First-principles data

stannite-type Cu2HgGeS4, under biaxial strain of -2% in the (110) plane; r²SCAN; volume: 19 Å³/atom; vs measured: unstrained Cu2HgGeS4 (I-42m): volume 19.84 Å³/atom (diffraction)
cubic GaSe (gallium selenide) (space group No. 216); r²SCAN+D3(BJ); volume: 28 Å³/atom; vs measured: GaSe (P63/mmc): volume 24.13 Å³/atom (diffraction)